Benchmark for KCaBe2(BO3)2F (P-31c)

Volume. Calculations give 10.76 Å³/atom with r²SCAN. Experiment gives 10.73 Å³/atom (293 K, diffraction).